Calculated properties

| Crystal | Space group | System | Functional | Remark | Result | experimental value |
|---|---|---|---|---|---|---|
| InS | I4/mcm | - | r²SCAN | - | V/N 25.6 Å³ per atom | InS (Pnnm): volume = 23.29 Å³/atom (diffraction) |
| alpha-quartz SiO2 | P3221 | -2% biaxial strain in the (0001) plane | PBE0@PBE | - | calculated direct gap Eg,dir 8.691 eV | unstrained SiO2 (P42/mnm): optical gap = 8.75 eV (single crystal, 290 K, optical absorption threshold) |
| K2MgNiF6 | P4/mmm | - | PBE+U | - | net magnetic moment μ 0.00 Bohr magnetons per atom | - |
| ferroelectric LiTaO3 | - | +1.6% axial strain along [0001] at fixed cross-section | r²SCAN+SOC | - | strain energy 2.355 meV per atom; uniaxial stress (+ tensile, − compressive) 4.451 GPa | - |
| GeSi3O8 | Pmmm | uniaxial strain ∥ [001]: -1.5% | PBE0@PBE | - | calculated direct gap Eg,dir 6.896 eV | - |
| Ge2HfSnO6 | I4mm | under an applied pressure of 6 GPa | r²SCAN | - | mh* (harmonic average over directions) 0.973 m_0 | - |
| CrSSe | P3m1 | -1.5% isotropic strain within the (0001) plane | rev-vdW-DF2 | - | cell length a 3.331 Å; length of lattice vector c 5.658 Å; mass per unit volume 4.980 g/cc; ⟨dNN⟩ 2.368 Å; shortest bond length from Se to its first coordination sphere 2.498 Å; longest Se–neighbour distance in the first coordination sphere 2.498 Å | - |
| α-Ga2O3 | - | - | PBE+D2 | doubtful: it includes the strain energy of another functional's geometry | enthalpy of formation -1.91 eV atom⁻¹ | Ga2O3 (monoclinic, C2/m): formation enthalpy = -2.2576 eV/atom (298 K) |
| InGaP2 | P3m1 | -0.75% isotropic strain within the (10-10) plane | GGA-PBE | - | calculated direct gap Eg,dir 0.582 eV | unstrained InGaP2 (alloy, F-43m): band gap = 1.9 eV (295 K) |
| Al2TaNbO8 | Pnc2 | - | GGA-PBEsol | - | enthalpy of formation -2.98 eV atom⁻¹ | - |
| InGaSe2 | P3m1 | - | r²SCAN+D3(BJ) | - | calculated band gap Eg 0.95 eV | - |
| Al2InGaO6 | P-3m1 | - | GGA-PBE | - | calculated band gap Eg 2.89 eV | - |
| MgZnSe2 | P3m1 | +1% axial strain along [1-100] at fixed cross-section | GGA-PBE | - | ⟨dNN⟩ 2.519 Å; shortest bond length from Se to its first coordination sphere 2.491 Å; longest Se–neighbour distance in the first coordination sphere 2.615 Å | - |
| PbCl2 | Fm-3m | - | PET-OMAD-S (machine-learned potential) | - | V/N 27.7 Å³ per atom | PbCl2 (Pnma): volume = 25.91 Å³/atom (diffraction) |
| antifluorite Li2Te | Fm-3m | - | GGA-PBEsol | without LO-TO splitting | highest optical phonon frequency at Γ 305 1/cm | - |
| NiCdSn8 | C222 | - | LDA (VWN) | - | electronic density of states near the Fermi level (within about 0.2 eV) 0.479 states/eV per atom | - |
| 3R-CaGe2 | R-3m | - | GGA-PBE | - | V/N 24.5 Å³ per atom | - |
| Pt3NiGe2Si2 | Pm | - | PW91 | - | electronic density of states near the Fermi level (within about 0.2 eV) 0.270 states/eV per atom | - |
| 3C-GaP | - | in the AlP lattice | GW (G₀W₀@PBE) | - | calculated band gap Eg 2.13 eV | GaP (F-43m): band gap = 2.24 eV (p-type) |
| CuAl2O2S2 | Imma | +1.5% uniaxial strain along [010], other dimensions held | SevenNet-l3i5 (machine-learned potential) | - | strain energy 0.946 meV per atom; uniaxial stress (+ tensile, − compressive) 1.542 GPa | - |
| CaCdHg6S8 | P-42m | - | GGA-PBE | - | enthalpy of formation -0.40 eV atom⁻¹ | - |
| Mn2Al2PbSi | P4mm | - | MS2 | - | electronic density of states near the Fermi level (within about 0.2 eV) 0.329 states/eV per atom; spin polarization P close to the Fermi level -54.29 %; maximum site-projected spin moment 1.760 Bohr magnetons | - |
| NbSSe | P3m1 | - | PET-MAD-S 1.6 (machine-learned potential) | doubtful: it includes the strain energy of another functional's geometry | enthalpy of formation -1.09 eV atom⁻¹ | - |
| Mo6C5 | C2/m | +0.8% isotropic strain within the (001) plane | LAK | - | V/N 11.8 Å³ per atom | - |
| MoSeS | P-3m1 | - | GW (G₀W₀@PBE) | - | calculated band gap Eg 1.03 eV | MoSeS (P3m1): optical gap = 1.68 eV (film, 1 layer, photoluminescence) |
| Hf2ZrTiO8 | P-4m2 | +2.4% biaxial strain in the (001) plane, other dimensions held | LDA | - | lowest q = 0 optical phonon frequency ν_opt (minus sign if imaginary) -230.4 1/cm; mean electronic dielectric constant ε∞ 4.882 | - |
| ZrSiC2 | R3m | +1.5% uniaxial strain along [0001] | r²SCAN | without LO-TO splitting | highest optical phonon frequency at Γ 756 1/cm | - |
| Pd2Ge | P63/mmc | - | GGA-PBEsol | - | V/N 14.6 Å³ per atom | - |
| Na3HfF8 | Cmcm | - | SevenNet-l3i5+D3(BJ) (machine-learned potential) | - | enthalpy of formation -3.06 eV atom⁻¹ | - |
| HfZr3O8 | I-42m | under an applied pressure of 6 GPa | rVV10 | - | CBM effective mass 0.80 m_0 | - |
| open-framework Si (Si24) | - | - | spline MEAM (force field) | - | V/N 21.0 Å³ per atom | Si (Fd-3m): volume = 20.02 Å³/atom (300 K, diffraction) |
| HfSnSi2O8 | Immm | - | GGA-PBE | - | lowest q = 0 optical phonon frequency ν_opt (minus sign if imaginary) 66.69 1/cm | - |